Calculated properties

IrPdGeSi [Pmn2_1, orthorhombic] by optB86b-vdW -> calculated Eg 0.00 eV
ZrRu3Si2 [P6/mmm, hexagonal] by HSE -> min. optical phonon freq. at Γ (imag. as negative) 16.78 1/cm
CuHfN2 [P3m1, trigonal] by r²SCAN -> min. optical phonon freq. at Γ (imag. as negative) 79.76 1/cm
Sn2TaS3Te3 [P3m1] by r²SCAN+rVV10 -> crystallographic density Dx 6.351 g/cm³, mean distance to the closest neighbouring atom 2.703 Å, unit cell dimension a 3.754 Å, lattice parameter c 19.23 Å, average Ta-site bond length (3 nearest neighbors) 2.517 Å
Ta2Fe [P-3m1, trigonal], under 2.5 GPa by SevenNet-l3i5 (machine-learned potential) (remark: without LO-TO splitting) -> maximum zone-center phonon frequency (no LO-TO splitting) 251 1/cm
Sc2GeTe [P6_3/mmc, hexagonal] by PET-OMat-S (machine-learned potential) -> elastic modulus C44 54.99 GPa, Poisson's ratio (Hill) 0.248, longitudinal acoustic velocity (polycrystalline average) 4.781 km/s, polycrystalline transverse sound velocity 2.769 km/s, elastic Debye temperature θD 319.5 K
NiAs-type TiSe, under biaxial strain of -1% in the (11-20) plane by rVV10 -> calculated Eg 0.00 eV
FeC2N2S2 [C2/m], -1.5% uniaxial strain along [100] by r²SCAN+rVV10 (remark: not the ground state; without LO-TO splitting) -> maximum zone-center phonon frequency (no LO-TO splitting) 2160 1/cm
perovskite KZnF3 [Pm-3m] by HSE06+BSE -> binding energy E_bind of the lowest momentum-direct exciton 1.131 eV, index of refraction n at a wavelength of 589 nm accounting for electron-hole attraction 1.551 [experiment: refractive index = 1.53 (at 589 nm)]
Ta4W5 [P-3m1] by HSE -> min. optical phonon freq. at Γ (imag. as negative) 110.0 1/cm
ZrIr2Pt [P4/mmm, tetragonal] by HSE12s -> bulk modulus B 292 GPa
Cs2S [Fm-3m] by MS0 -> average volume per atom 45.7 Å³/atom [experiment: Cs2S (Pnma): volume = 39.93 Å³/atom (diffraction)]